{"formula": "HfVGe", "sg": "#139", "xc": "PBE", "E_f [eV per atom]": -0.61}
{"formula": "β-PbO", "xc": "rev-vdW-DF2", "remark": "doubtful: it includes the strain energy of another functional's geometry", "E_f [eV per atom]": -1.28, "measured": "formation enthalpy = -215.33 kJ/mol (β, yellow, orthorhombic, 298.15 K)"}
{"formula": "Sn2GeSe6", "sg": "C2/m", "xc": "r²SCAN+rVV10", "remark": "doubtful: it includes the strain energy of another functional's geometry", "E_f [eV per atom]": -0.34}
{"formula": "HfTi2Fe", "sg": "#123", "xc": "PBE", "remark": "doubtful: it includes the strain energy of another functional's geometry", "E_f [eV per atom]": -0.05}
{"formula": "ordered BaSn2.5Ge0.5", "sg": "#38", "xc": "PET-OMAD-S (machine-learned potential)", "E_f [eV per atom]": -0.49}
{"formula": "NaGa4", "sg": "#139", "xc": "PBEsol", "E_f [eV per atom]": -0.14}
{"formula": "TiAl2", "sg": "#65", "xc": "AM05", "remark": "doubtful: it includes the strain energy of another functional's geometry", "E_f [eV per atom]": -0.44}
{"formula": "WSiC2", "sg": "P3m1", "xc": "PET-OMat-S (machine-learned potential)", "E_f [eV per atom]": 0.30}
{"formula": "CdSiNSb", "sg": "#156", "xc": "LDA", "remark": "doubtful: it includes the strain energy of another functional's geometry", "E_f [eV per atom]": 0.01}
{"formula": "CuSnO2", "sg": "P4mm", "case": "sheet, 1 layer", "xc": "MACE-MPA-0 (machine-learned potential)", "remark": "doubtful: it includes the strain energy of another functional's geometry", "E_f [eV per atom]": -0.96}
{"formula": "NiCdSn2", "sg": "#164", "xc": "vdW-DF2", "E_f [eV per atom]": 0.04}
{"formula": "rhombohedral Bi2Se3", "case": "two-dimensional structure, 1-layer", "xc": "PET-OMAD-S+D3(BJ) (machine-learned potential)", "E_f [eV per atom]": -0.27}
{"formula": "Ag4SO", "sg": "#215", "xc": "r²SCAN", "E_f [eV per atom]": -0.13}
{"formula": "PdTaNbSe6", "sg": "#8", "case": "two-dimensional structure, 1-layer", "xc": "PET-OMAD-S (machine-learned potential)", "remark": "doubtful: it includes the strain energy of another functional's geometry", "E_f [eV per atom]": -0.68}
{"formula": "hexagonal GaS", "case": "two-dimensional structure, 1-layer", "xc": "PBE", "remark": "doubtful: it includes the strain energy of another functional's geometry", "E_f [eV per atom]": -0.65}
{"formula": "ordered Sb2Se0.5Te2.5", "sg": "#12", "case": "two-dimensional structure, 1-layer", "xc": "PBE+D3(BJ)", "E_f [eV per atom]": -0.06}
{"formula": "TiMoS4", "sg": "#8", "xc": "PBEsol", "remark": "doubtful: it includes the strain energy of another functional's geometry", "E_f [eV per atom]": -1.04}
{"formula": "LaTiSi2", "sg": "#31", "xc": "PBEsol", "E_f [eV per atom]": -0.66}
{"formula": "CoAgCu2", "sg": "P4/mmm", "xc": "PET-OMat-S (machine-learned potential)", "E_f [eV per atom]": 0.18}
{"formula": "TiSnS2TeSe", "case": "two-dimensional structure", "xc": "r²SCAN+D3(BJ)-ATM", "E_f [eV per atom]": -0.75}
{"formula": "C14 Laves phase MgZn2", "xc": "LDA", "remark": "doubtful: it includes the strain energy of another functional's geometry", "E_f [eV per atom]": -0.14, "measured": "formation enthalpy = -41.4 kJ/mol (298 K, acid solution calorimetry)"}
{"formula": "ordered Zr0.25Ti0.75SO", "sg": "#8", "xc": "SevenNet-0+D3(BJ) (machine-learned potential)", "E_f [eV per atom]": -2.15}
{"formula": "MgTiN2", "sg": "#62", "xc": "r²SCAN", "remark": "doubtful: it includes the strain energy of another functional's geometry", "E_f [eV per atom]": -1.56}
{"formula": "LaNiBN", "sg": "#129", "xc": "PET-OMat-S (machine-learned potential)", "E_f [eV per atom]": -0.98}